DFT results

[rev-vdW-DF2] rhombohedral lead(II) bromide in R-3m, freestanding sheet, 1 layer: formation energy = -1.07 eV/atom
[hybrid DFT (HSE06)] hexagonal graphite (carbon), neutral C self-interstitial, 36-atom cell: calculated gap between filled and empty levels = 0.093 eV, net spin moment of the cell = 1.999 μB, largest spin moment on one atom = 0.218 μB
[DFT-LDA] ScAgP2S6 in P-31c, sheet, 1 layer: electron affinity = 4.39 eV
[HSE06@PBE] rhombohedral zinc germanium nitride in R-3m, neutral Ge-on-Zn antisite defect, 28-atom cell: calculated widest gap near the Fermi level = 0.899 eV, calculated gap between filled and empty levels = 0.899 eV [expt.: ZnGeN2 (Pna21): band gap = 3.4 eV (vapor-liquid-solid grown, photoluminescence)]
[HSE06+D4] CdZn3O4 in Cm, neutral Cd vacancy (site 2 of 2), 32-atom cell: calculated widest gap near the Fermi level = 1.216 eV, calculated gap between filled and empty levels = 0.247 eV, net spin moment of the cell = 2 μB, largest spin moment on one atom = 0.601 μB [expt.: CdZn3O4 (alloy, P63mc): band gap = 2.46 eV (film, near-band-edge luminescence)]
[AM05] cubic ordered Sn₀.₁₂₅Si₀.₃₇₅Ge₀.₅ in P-43m: volume = 23.2 Å³/atom
[SevenNet-l3i5 (machine-learned potential)] trigonal CHfN₂Ti₂ in P-3m1: volume = 10.6 Å³/atom
[DFT (r2SCAN)] trigonal ordered K₀.₅Na₁.₅TeO₃ in P-3: hole mass (harmonic mean over directions) = 1.697 m_e